DFT results

## In6P3AsSb2 [P3m1], -1.5% uniaxial strain along [1-100], other dimensions held
HSE06 results
calculated VBM–CBM gap: 0.00 eV

## Mn2CdGe [I4mm]
HSE06 results
calculated VBM–CBM gap: 0.00 eV

## AgSbS [C2/m], at 3 GPa
r²SCAN results
remark: doubtful: so small a gap may close between the k-points
calculated VBM–CBM gap: 0.06 eV

## body-centered tetragonal indium
sX-LDA results
calculated VBM–CBM gap: 0.00 eV
measured: band gap 0 eV (a metal, no gap)

## potassium bismuth sulfide (KBiS2) [R3m], under an applied pressure of 3 GPa
evGW0@PBEsol results
calculated VBM–CBM gap: 2.24 eV
measured: KBiS2 (R-3m) at ambient pressure: band gap 1.55 eV (powder, diffuse reflectance)

## Na2TiCrTe4 [P2/m]
HSE06 results
remark: doubtful
calculated VBM–CBM gap: 0.45 eV

## Rb2GaScO4 [P2/m], fixed K2GaScO4 cell
LDA results
calculated VBM–CBM gap: 3.18 eV

## cadmium selenide (CdSe) [P3_121]
PBEsol results
remark: doubtful: the cell's symmetry or starting geometry may have kept it from a lower structure
calculated VBM–CBM gap: 0.00 eV
measured: CdSe (P63mc): band gap 1.7 eV (bulk)

## ordered AgInZrTe1.5Se1.5 [Pm]
r²SCAN results
calculated VBM–CBM gap: 0.32 eV

## PbO [P213]
HSE06 results
calculated VBM–CBM gap: 3.30 eV
measured: PbO (phase not stated): band gap 1.9 eV (298 K)

## LaNiZnSi [R3m]
HSE12+SOC results
calculated VBM–CBM gap: 0.00 eV

## Ca2PtSn [P4/mmm]
HSE06 results
calculated VBM–CBM gap: 0.00 eV